First-principles data

According to DD-RSH-CAM, ordered Ga0.75Al0.25N (P-43m) (+0.8% uniaxial strain parallel to [001]) has a calculated smallest direct gap of 4.050 eV. Experimentally, Ga0.75Al0.25N (alloy, P63mc) has a band gap of 3.95 eV (film, 106 nm, 300 K, spectroscopic ellipsometry).

At the HSE06 level, zinc titanium nitride (P3m1) (at the lattice parameters of ZnHfN2) shows a calculated smallest direct gap of 2.255 eV.

At the HSE06 level, rocksalt tin monotelluride (ε = +3% along [110], all other strain components zero) shows a calculated smallest direct gap of 0.335 eV, an energy relative to the unstrained cell of 12.15 meV/atom and a uniaxial stress, positive in tension of 3.189 GPa. In the lab, unstrained SnTe (rock salt, Fm-3m) shows a band gap of 0.18 eV.

According to HISS, Cl6Cs2LiTl (Fm-3m) (+1.5% isotropic strain within the (001) plane) has a calculated smallest direct gap of 3.405 eV.

According to QSGW, K2NiF4-type dibarium stannate (+1% uniaxial strain parallel to [001]) has a calculated smallest direct gap of 5.972 eV.

According to PBE0, Hg2PbS3 (Cc) (remark: doubtful: it relaxed to a cell whose proportions differ from the given one's by over 8%) has a calculated smallest direct gap of 2.745 eV.

At the HSEsol level, Br6HgLaNa (P312) (pressurized to 1 GPa) shows a calculated smallest direct gap of 3.417 eV.

At the r2SCAN0 level, AgBa4C2LiO10 (I-42m) shows a calculated smallest direct gap of 4.434 eV.

According to LDA, Te2As2S (R-3m) (at 4 GPa) has a calculated smallest direct gap of 0.242 eV.

According to HLE16, B4Ga3P7 (I-4m2) (pressurized to 3 GPa) has a calculated smallest direct gap of 1.153 eV.

At the r2SCAN level, Br6CaLaNa (P3) (-2.25% (11-20) biaxial strain, out-of-plane dimension fixed) shows a calculated smallest direct gap of 3.752 eV.

According to EV93, AgCNS (Pnnm) has a calculated smallest direct gap of 2.741 eV.